Simulation summary

formula; space group; case; theory; remark; result
NaSr3RuO6(11-20) surface; R-3c, rhombohedral; -; r2SCAN; -; ionization potential (IP) 3.23 eV
AgV2S4; P3m1, trigonal; -; r²SCAN+rVV10; -; "density 4.72 g/cm3; decomposition energy (negative if stable) 36 meV per atom; energy of cohesion 4.52 eV per atom; D(EF) 0.30 per eV per atom"
Tl2Mn3F8; C2/m; (100) surface; r²SCAN+U; -; surface energy γ 0.09 J m⁻²
GaHf3N2; P63/mmc, hexagonal; -; r²SCAN+rVV10; -; bulk modulus K 202 GPa
thortveitite-type copper diarsenate; -; -; r2SCAN; -; formation energy from the elements -1.10 eV per atom
Zr6Ru7Al16(111) surface; Fm-3m, cubic; -; r2SCAN; -; surface energy γ 1.95 J m⁻²
La3Co4Si4(100) surface; Immm, orthorhombic; -; r2SCAN; -; surface energy γ 1.33 J m⁻²
ordered Ba0.5Ca0.5O(011) surface; Pnma, orthorhombic; -; the study of adsorption in HSE06 (starting from r²SCAN's structures); -; F adsorption energy (HSE06) -0.423 eV
Au8Sn3; P-1, triclinic; -; r2SCAN; with spin-orbit coupling; decomposition energy (negative if stable) 48 meV per atom
Mg2In2Te5; C2, monoclinic; no spin; r²SCAN+rVV10; -; formation energy from the elements -0.69 eV per atom
ordered Fe3Sn0.5Ge0.5; P4/mmm, tetragonal; -; r2SCAN; -; "maximum on-site magnetic moment 2.75 μB; volume magnetization μ0M 1.74 T; Fermi-level spin polarization magnitude 39 %; ferromagnetic stabilization energy relative to the lowest competing magnetic order 37 meV per magnetic atom"
Sr2AsBr; R-3m; -; r²SCANh; -; V/N 33.2 Å3/atom
CaCu2SiSe4; Pmn21, orthorhombic; -; HSE06; -; magnetic moment per atom 0.00 μ_B/atom
HfNbC; Pmn21, orthorhombic; magnesium at an interstitial site; r2SCAN; -; "binding energy of an extra magnesium atom to the host lattice -4.36 eV; voltage on addition of one Mg atom -2.18 V; relaxation volume of one Mg interstitial 12.7 Å³; Mg-induced change in net cell magnetic moment (one atom added) 0.00 μB"
ZrNbGe; Pnma; (001) surface; r2SCAN; -; surface energy γ 2.23 J m⁻²
Hf2Ti3N4; P-3m1, trigonal; oxygen at an interstitial site; r2SCAN; -; "binding energy of an extra oxygen atom to the host lattice 4.68 eV; relaxation volume of one O interstitial 1.7 Å³; O-induced change in net cell magnetic moment (one atom added) 0.00 μB"
LaMgAl3O7; Cmm2, orthorhombic; -; an estimate of Ce³⁺'s light (r²SCAN+U ΔSCF and a learned potential's force constants); -; "estimated Stokes shift for trivalent cerium 0.36 eV; predicted full width at half maximum of each of the two Ce³⁺ emission sub-bands at 300 K 246 meV"
beryllium arsenide; Ia-3, cubic; no spin; r2SCAN; -; "density 3.95 g/cm3; energy of cohesion 3.57 eV per atom"
PdSc7Hf16N16; Fmmm, orthorhombic; -; PBEsol; -; formation energy from the elements -1.50 eV per atom
Zn8(SO)(O2)7; R3, rhombohedral; -; r²SCANh; -; formation energy from the elements -0.85 eV per atom
Zr2Mo2C3; C2/m, monoclinic; dilute Ti solute; r2SCAN; -; "solution energy of Ti -1.22 eV; heat of solution of titanium at its solubility limit 0.64 eV; ΔV_rel(Ti) -4.0 Å³"
La2NiSb2; P63/mmc, hexagonal; compare: mixture; BEEF-vdW; -; "BEEF-vdW formation energy -1.014 eV per atom; formation energy uncertainty from the BEEF-vdW ensemble 0.157 eV per atom; ensemble uncertainty of the reaction energy for formation from the competing phases 52 meV per atom; share of ensemble functionals that energetically favor it over the mixture of competing phases 56 %"
Mg2ZrCu; P4/mmm, tetragonal; -; r2SCAN; -; "Wulff-averaged surface energy 1.262 J m⁻²; flatness of the equilibrium crystal shape 1; elongation of the crystal's equilibrium form 1.03; formation energy ΔEf for a 5 nm crystallite 0.199 eV per atom"
Ga2GeTe; I-42d, tetragonal; -; r2SCAN; -; bulk modulus K 53 GPa